Calculated properties

* CuGaCl4 (I-4, #82), ε_biax = +1% in the (001) plane: MACE-MPA-0 (machine-learned potential) (remark: doubtful: it relaxed to a cell whose proportions differ from the given one's by over 8%) average volume per atom 29.6 Å³ per atom [observed: unstrained CuGaCl4 (P-42c): volume 24.90 Å³/atom (288 K, diffraction)]
* ZrSe2Cl2 (C2/m): r²SCAN+D3(BJ) average volume per atom 24.9 Å³ per atom